| compound | symmetry | system | theory | remark | result | measured |
|---|---|---|---|---|---|---|
| Ta2V | P4/nmm | - | PBEsol | - | density of states within about 0.2 eV of the Fermi energy 1.461 states/eV per atom | - |
| YPdAu₄ | F4̄3m | - | LDA | - | density of states within about 0.2 eV of the Fermi energy 0.545 states/eV per atom | - |
| Pt₂AgCu₅ | P4/mmm | - | r2SCAN | - | density of states within about 0.2 eV of the Fermi energy 0.375 states/eV per atom | - |
| L21 MnCo₂Ge | - | - | r2SCAN | - | density of states within about 0.2 eV of the Fermi energy 0.322 states/eV per atom; average band velocity magnitude at E_F 5.358 10⁵ m/s; near-E_F spin polarization 78.14 %; maximum site-projected spin moment 3.246 Bohr magnetons | ordered moment 3.25 μB (for Mn, XMCD) |
| Mo₅NbRh₂ | P4̄m2 | on the lattice of Ta5NbRh2 | r2SCAN+SOC | - | density of states within about 0.2 eV of the Fermi energy 1.269 states/eV per atom | - |
| 2H-gold | - | -0.5% uniaxial strain along [11-20] | LDA | - | density of states within about 0.2 eV of the Fermi energy 0.283 states/eV per atom; average band velocity magnitude at E_F 13.51 10⁵ m/s | - |
| NiCu₂In | P4/mmm | on the lattice of NiCu2Al | LDA | - | density of states within about 0.2 eV of the Fermi energy 0.426 states/eV per atom; average band velocity magnitude at E_F 6.546 10⁵ m/s; maximum site-projected spin moment 0.000 Bohr magnetons | - |
| Fe₃Al₂Ge | P3̄m1 | on the lattice of Fe3Al2Si | WC | - | density of states within about 0.2 eV of the Fermi energy 0.912 states/eV per atom; near-E_F spin polarization -38.12 %; maximum site-projected spin moment 0.362 Bohr magnetons | - |
| BaNi2Cu3 | P6/mmm | - | HSE06 | - | density of states within about 0.2 eV of the Fermi energy 0.274 states/eV per atom | - |
| LaTiPt₂Zn | I4̄m2 | +0.75% biaxial strain in the (100) plane | r2SCAN | - | density of states within about 0.2 eV of the Fermi energy 0.998 states/eV per atom; strain energy per atom 0.285 meV per atom; mean in-plane stress σ_∥ (positive = tensile) 0.429 GPa | - |
| ZrRuNiMg | F4̄3m | - | LDA | - | density of states within about 0.2 eV of the Fermi energy 0.362 states/eV per atom; average band velocity magnitude at E_F 3.539 10⁵ m/s | - |
| ScRh2CuB | P4/mmm | - | r2SCAN | - | density of states within about 0.2 eV of the Fermi energy 0.310 states/eV per atom | - |
| ordered Mg₁.₅Zn₀.₅In | P4/mmm | - | LDA | - | density of states within about 0.2 eV of the Fermi energy 0.393 states/eV per atom | - |
| CaHfPt₂ | P4/mmm | - | AM05 | - | density of states within about 0.2 eV of the Fermi energy 0.522 states/eV per atom; average band velocity magnitude at E_F 5.684 10⁵ m/s | - |
| Lu₂CuAl₃ | Cm | - | rVV10 | - | density of states within about 0.2 eV of the Fermi energy 0.617 states/eV per atom | - |
| YSc2Rh3 | P4/mmm | - | HISS+SOC | doubtful | density of states within about 0.2 eV of the Fermi energy 0.183 states/eV per atom | - |